First-principles data

## BaSrSnS4 (I4mm)
DFT (PBEsol) results
calculated lowest direct band-gap energy E_dir: 0.859 eV

## K2CaBr4 (I4/mmm)
HSE06 hybrid DFT results
calculated lowest direct band-gap energy E_dir: 5.271 eV

## La3CuGeS7 (P6_3), with the lattice vectors of La3CuPbS7
r2SCAN meta-GGA results
calculated lowest direct band-gap energy E_dir: 1.987 eV
experimental value: unstrained La3CuGeS7 (P63): band gap 2.57 eV

## Si4H8N2S2 (C2/c), under biaxial strain of -3% in the (100) plane
MS-PBEl results
calculated lowest direct band-gap energy E_dir: 4.079 eV